compound	symmetry	case	functional	volume [Å³/atom]	experimental value
Sr2ZrTiO6	P4mm	-	PET-MAD-S 1.6 (machine-learned potential)	13.2	-
ZrTiN2	P-6m2	biaxial ε_∥ = -0.75%, (0001) plane	PET-MAD-S 1.6 (machine-learned potential)	10.7	-
Ge2STe	R-3m	-	MACE-MPA-0 (machine-learned potential)	23.5	-
BAl3As4	P-43m	-	PBEsol	20.4	-
VTiSi2	Cmmm	-	LAK	13.8	-
lithium fluoride	-	-	r2SCAN+D4	7.8	volume = 8.17 Å³/atom (diffraction)
VW2NbS8	Pmm2	biaxial ε_∥ = +0.75%, (010) plane	PBE+D3(BJ)	17.7	-
Mo4S3Se4Te	Pm	+0.5% axial strain in the [010] direction	PET-OMAD-S+D3(BJ) (machine-learned potential)	18.3	-
CoCuAl2	P4/mmm	-	PBE	12.5	-
SiO2	I-4	-	PBE	16.6	SiO2 (P3221): volume = 12.58 Å³/atom (298 K, diffraction)
cadmium titanate	R3c	-	r2SCAN	11.3	CdTiO3 (Pna21): volume = 11.03 Å³/atom (diffraction)
Zr2Ga6C	Fm-3m	-	PBEsol	16.0	-